DFT results

Calculations on double perovskite Tb2NiMnO6 with r2SCAN+U yield a mean atomic volume of 10.9 Å^3/atom.

With r²SCAN, we obtain for triclinic Mn4FeIr (#2) a mean atomic volume of 13.6 Å^3/atom.

Calculations on monoclinic AgCoCrF7 (#9) with r2SCAN+rVV10 yield a mean atomic volume of 12.1 Å^3/atom.

Calculations on Cs2As2OF10 (P21/m) with HSE yield a mean atomic volume of 18.8 Å^3/atom.

With r²SCAN, we obtain for NaTe (I4/mcm) a mean atomic volume of 29.3 Å^3/atom.

In the lab, PrOs2Si2 (I4/mmm) shows a volume of 17.20 Å³/atom (diffraction). With GGA-PBE, we obtain for tetragonal PrOs2Si2 (#139) a mean atomic volume of 17.7 Å^3/atom.

With r²SCAN, we obtain for Hf2Zr3CSb3 (P63/mcm) a mean atomic volume of 19.6 Å^3/atom.

In experiments on YPO4 (I41/amd), the volume is 11.94 Å³/atom (diffraction). With r²SCAN, we obtain for cubic YPO4 (#216) a mean atomic volume of 24.9 Å^3/atom.

With HSE, we obtain for orthorhombic Na2CoO3 (#36) a mean atomic volume of 14.2 Å^3/atom.

With r²SCAN, we obtain for cubic GdPd6In (#225) a mean atomic volume of 16.7 Å^3/atom.

Calculations on trigonal CoNiAlSi2 (#156) with r²SCAN yield a mean atomic volume of 12.2 Å^3/atom.

Calculations on EuIr6B4 (P6/mmm) with r²SCAN yield a mean atomic volume of 14.2 Å^3/atom.